Computed values

rhombohedral CdZnSn2O6 in R3
functional: AM05
volume per atom: 12.3 Å^3/atom

monoclinic Al3BN4 in Pm, at 4 GPa
functional: HSE06@PBE
calculated VBM–CBM gap: 5.68 eV

La2O2Sb2Se3S, sheet
functional: PBE
remark: doubtful
electron affinity χ: 4.69 eV

BN in P-6m2, +0.5% uniaxial strain along [11-20]
functional: GFN1-xTB (tight binding)
remark: without LO-TO splitting
highest optical phonon frequency at Γ: 1249 1/cm
experiment: unstrained BN (hexagonal, AA' stacking, P63/mmc): highest zone-centre phonon = 1367 cm⁻¹ (infrared spectroscopy)

rhombohedral Zr3Ge3N8 in R3, +0.8% equibiaxial strain in (0001)
functional: PBE
lattice parameter a: 10.17 Å
c lattice constant: 6.504 Å
density: 5.165 g/cm^3
⟨d_NN⟩: 1.920 Å
shortest N–neighbor distance in the first coordination shell: 1.858 Å
longest N–neighbour distance in the first coordination sphere: 2.092 Å

triclinic InGaAlAs3 in P1
functional: revTPSS
remark: doubtful: it includes the strain energy of another functional's geometry
ΔE vs. Cm order: 2.410 meV atom⁻¹

monoclinic Al6As2PSb3 in Cm, under +2.25% shear between [100] and [010]
functional: HSE06@PBE
calculated VBM–CBM gap: 0.99 eV

tetragonal Ca3BiNbO7 in I4mm, at the lattice parameters of Ca3BiVO7
functional: PBE
remark: doubtful
electronic DOS in a window of about ±0.4 eV centered on the Fermi energy: 0.125 states/eV per atom

monoclinic Li3Mn3SbO8 in C2/m, +1.2% equibiaxial strain in (001)
functional: PBEsol
longest O–neighbour distance in the first coordination sphere: 2.428 Å
relative change in the (001) interplanar spacing: -0.575 %

Hf2CN in P2/m
functional: PBE
volume per atom: 12.2 Å^3/atom

orthorhombic AlW6 in Fmmm
functional: PET-OMAD-S (machine-learned potential)
remark: without LO-TO splitting
highest optical phonon frequency at Γ: 344 1/cm

double perovskite Ca3WO6, -0.8% equibiaxial strain in (001)
functional: SevenNet-l3i5 (machine-learned potential)
volume per atom: 13.2 Å^3/atom
experiment: unstrained Ca3WO6 (P21/c): volume = 12.91 Å³/atom (diffraction)

Bi2Ga4Se6Te3, nanosheet, at the lattice parameters of Bi2Sb4Se6Te3
functional: PBE
⟨d_NN⟩: 2.664 Å
out-of-plane distance between the outermost atoms: 7.040 Å
average distance from the Ga site to its 6 nearest neighbors: 2.893 Å

trigonal MgGeN2 in P3m1, -0.8% equibiaxial strain in (0001)
functional: PBEsol
calculated VBM–CBM gap: 0.27 eV
experiment: MgGeN2 (Pna21): band gap = 4.28 eV (film, optical transmittance)

tetradymite-type Sb2SeTe2 in R-3m, +2% equibiaxial strain in (0001)
functional: LDA
volume per atom: 29.2 Å^3/atom
experiment: unstrained Sb2SeTe2 (R-3m): volume = 30.32 Å³/atom (302 K, diffraction)

tetragonal FeCo4 in I4/mmm, uniaxially strained by +1% along [100]
functional: LDA
electronic DOS in a window of about ±0.2 eV centered on the Fermi energy: 1.108 states/eV per atom
near-E_F spin polarization: -45.56 %
highest spin moment of any atom: 2.443 μ_B

Sn2STe, nanosheet, +2% in-plane biaxial strain
functional: PBE
⟨d_NN⟩: 2.724 Å
out-of-plane distance between the outermost atoms: 2.890 Å
shortest Sn–neighbor distance in the first coordination shell: 2.557 Å
longest Sn–neighbour distance in the first coordination sphere: 3.169 Å

trigonal Sn3TiS4Se4 in P3m1
functional: PBE
remark: doubtful: it includes the strain energy of another functional's geometry
heat of formation: -0.50 eV atom⁻¹

MnFeAl2 in P4/mmm, -1.5% uniaxial strain along [100]
functional: PBEsol
electronic DOS in a window of about ±0.2 eV centered on the Fermi energy: 0.806 states/eV per atom
⟨v_F⟩: 2.633 10⁵ m/s
near-E_F spin polarization: -59.95 %
highest spin moment of any atom: 2.081 μ_B
energy difference ΔE with respect to the unstrained lattice: 1.681 meV atom⁻¹
uniaxial normal stress (compression negative): -2.719 GPa

cubic In4As3P in P-43m, +2.4% equibiaxial strain in (001)
functional: r2SCAN
energy difference ΔE with respect to the unstrained lattice: 7.811 meV atom⁻¹
average of the two in-plane principal stresses (tension taken as positive): 1.825 GPa

BaZn2As2 in Pnma, +3% uniaxial strain along [100], other dimensions held
functional: LDA
remark: doubtful
energy difference ΔE with respect to the unstrained lattice: 4.260 meV atom⁻¹

CdPb2SeTe2 in P3m1
functional: PBEsol
remark: without LO-TO splitting
highest optical phonon frequency at Γ: 146 1/cm

Ba2PbZr3O9 in P4/mmm, at 5 GPa
functional: PBEsol
remark: doubtful
hole conductivity effective mass (directional harmonic mean): 1.576 mₑ

NbReS4, nanosheet
functional: PBEsol
valence band maximum below the vacuum level: 5.79 eV

monoclinic HfZr2TaSe8 in C2/m, under +2.4% shear between [001] and [010]
functional: rev-vdW-DF2
energy difference ΔE with respect to the unstrained lattice: 2.043 meV atom⁻¹
shear stress: 1.107 GPa

orthorhombic Mg3Cd3Sn2O8 in Pmm2, at the lattice parameters of Mg3Cd3Zn2O8
functional: PBE
electronic DOS in a window of about ±0.4 eV centered on the Fermi energy: 0.166 states/eV per atom

orthorhombic TaRuO4 in Cmmm
functional: PET-OMat-S (machine-learned potential)
remark: without LO-TO splitting
highest optical phonon frequency at Γ: 705 1/cm

CoF2 in P42/mnm, -1.6% biaxial strain in the (001) plane
functional: r2SCAN+rVV10
volume per atom: 11.2 Å^3/atom
experiment: unstrained CoF2 (P42/mnm): volume = 11.69 Å³/atom (diffraction)

rhombohedral InGaMgO4 in R3m
functional: PBE
volume per atom: 12.1 Å^3/atom

monoclinic WTa3N4 in P2/m
functional: PET-OMat-S (machine-learned potential)
remark: without LO-TO splitting
highest optical phonon frequency at Γ: 574 1/cm

Pd
functional: GFN1-xTB (tight binding)
volume per atom: 15.8 Å^3/atom
experiment: volume = 14.71 Å³/atom (diffraction)

monoclinic PbSi3C2Ge2 in Cm, +0.5% equibiaxial strain in (001)
functional: PBEsol
volume per atom: 18.0 Å^3/atom